Simulation summary

GFN1-xTB (tight binding) gives ordered In0.25Ga0.25Al0.5P0.25As0.75 (Amm2, #38) an average volume per atom of 23.0 Å^3/atom.
GGA-PBE gives Heusler TiCo2Mn (Fm-3m, #225) a total magnetic moment per atom of 1.24 μ_B/atom.
GGA-PBEsol predicts that a neutral V_Mo center in ordered Hf1.5Zr0.5Mo0.5W0.5N3 (R3, #146) (supercell size: 48 atoms, reference: pure elements) (remark: doubtful: the cell's symmetry or starting geometry may have kept it from a lower structure) has an energy of formation of 0.87 eV.
GGA-PBE gives the ilmenite ZnSnO3 (0001) surface (t_film = 9.5 Å) a calculated bandgap of 1.92 eV. As measured, bulk ZnSnO3 (R-3) has an optical gap of 3.7 eV (at an unstated temperature, by optical absorption).
GGA-PBEsol gives a neutral V_Zr center (next to 6 Pt, 5 Si and 4 Zr) in ordered Zr0.75Ti0.25PtSi (Pm, #6) (supercell size: 24 atoms, reference: pure elements) an energy of formation of 4.05 eV.
SevenNet-l3i5 (machine-learned potential) predicts that the Mo3Al (010) surface (Immm, #71) (t_film = 8.8 Å) has a surface formation energy of 2.32 J/m2.
GGA-PBEsol gives S (P4/mmm, #123) a N(E) within ~0.4 eV of E_F of 0.493 states/eV per atom.
DFT-LDA predicts that a neutral Te_Se center in WSeTe (P-6m2, #187) (-0.5% biaxial (0001) strain, 24-atom supercell, elemental reference states) (remark: doubtful: it includes the strain energy of another functional's geometry) has an energy of formation of 0.66 eV.